DFT results

When SnTaSe2 in P6_3/mmc is calculated with r²SCAN, the lattice constant a is 3.433 Å and the lattice constant c is 18.47 Å. In the lab, it shows a = 3.42, c = 18.38 Å (powder X-ray diffraction).
We ran r²SCAN on a substitutional bismuth impurity at the tellurium site in PdTe in R3m (6.67% Bi) and found that its density of states within about 0.4 eV of the Fermi level is 0.424 states/eV per atom.